Simulation summary

When ZrHfCo4Si4 (C2/m) (+1% axial strain in the [100] direction) is calculated with DFT-PBEsol, the density of states within about 0.2 eV of the Fermi level is 0.514 states/eV per atom, the energy relative to the unstrained cell is 1.099 meV/atom and the uniaxial stress, positive in tension is 2.839 GPa.
We ran SevenNet-0 (machine-learned potential) on TaSnPb2O6 (P4/mmm) and found that its volume is 14.0 Å³ per atom.
We ran DFT (r2SCAN) on Cu7Ag2Au3 (P-4m2) (remark: doubtful: it includes the strain energy of another functional's geometry) and found that its formation energy is 0.01 eV per atom.
We ran DFT (r2SCAN) on Ti2SiN (R-3m) (+2.25% biaxial strain parallel to (11-20), zero out-of-plane strain) and found that its density of states within about 0.2 eV of the Fermi level is 0.668 states/eV per atom, its mean Fermi velocity is 4.000 10⁵ m/s, its energy relative to the unstrained cell is 15.54 meV/atom and its mean in-plane stress, positive in tension is 8.536 GPa.
When NbScPb2O6 (Pmm2) is calculated with DFT-PBEsol, the volume is 13.6 Å³ per atom.
We ran DFT (LDA) on Ga3InN4 (Pm) (+2% [010] uniaxial strain, lateral dimensions fixed) and found that its calculated band gap is 0.77 eV. Measurements on Ga3InN4 (alloy, P63mc) find a band gap of 2.55 eV (film, 105 nm, 295 K, optical transmission).
When Ni3Pd (Pmmm) is calculated with revTPSS, the density of states within about 0.2 eV of the Fermi level is 1.455 states/eV per atom, the mean Fermi velocity is 2.422 10⁵ m/s, the spin polarisation near the Fermi level is -78.16 % and the largest spin moment on one atom is 0.741 μB.
When zircon ThGeO4 (-3% [100] uniaxial strain, lateral dimensions fixed) is calculated with DFT-PBEsol (remark: without LO-TO splitting), the highest zone-center phonon frequency is 841 cm⁻¹.
When Ag8YK (C2/m) is calculated with r2SCAN+SOC (remark: doubtful: it includes the strain energy of another functional's geometry), the formation energy is 0.02 eV per atom.
We ran DFT-PBEsol on B1 GaN and found that its calculated smallest direct gap is 2.790 eV. Measurements on GaN (hexagonal, P63mc) find a band gap of 3.4 eV.
When MoWSe2Te2 (P3m1) (+2% (0001) biaxial strain) is calculated with MS2, the mean electron effective mass is 0.83 electron masses.
We ran PBE+D3(BJ) on W4S5Se3 (Cm) (Cm atomic arrangement with 40% mixed pairs) and found that its calculated band gap is 0.84 eV.